1. tetragonal Ba2RuNbO6 (P4/mmm, tetragonal), +3% [110] uniaxial strain, lateral dimensions fixed: LAK D(E) averaged from about 0.2 eV below to about 0.2 eV above EF 0.216 states/eV per atom, spin polarization near EF -81.53 %, highest spin moment of any atom 0.834 μ_B
2. monoclinic BaSnN2C2S2Cl2 (Pm, monoclinic), biaxial ε∥ = -1.6%, (001) plane: DFT (PBEsol) energy difference ΔE with respect to the unstrained lattice 1.332 meV/atom, direction-averaged in-plane stress σip (positive for tension) -0.566 GPa
3. tetragonal ordered Zr0.25Ti0.75O2 (P-4m2, tetragonal): DFT (PBE) volume 12.4 Å^3/atom
4. monoclinic WNiSi4 (C2/m, monoclinic): PET-OMat-S (machine-learned potential) lowest zone-center optical phonon frequency (negative if imaginary) 87.53 cm⁻¹
5. tetragonal Na2HgO2 (I4/mmm, tetragonal): PET-OMat-S (machine-learned potential) volume 16.1 Å^3/atom; vs measured: volume = 15.58 Å³/atom (diffraction)
6. rhombohedral CdMnSeTe (R3m, rhombohedral), +2% [0001] uniaxial strain, lateral dimensions fixed: DFT (PBEsol) (remark: not the ground state; doubtful) electron effective mass m* 0.05 m_e
7. rhombohedral MgTiO3 (R3m, rhombohedral): r2SCAN meta-GGA volume 11.7 Å^3/atom; vs measured: MgTiO3 (R-3): volume = 10.25 Å³/atom (diffraction)
8. trigonal ordered Cd0.75Hg0.25S (P3m1, trigonal): TASK calculated direct gap Eg,dir 1.551 eV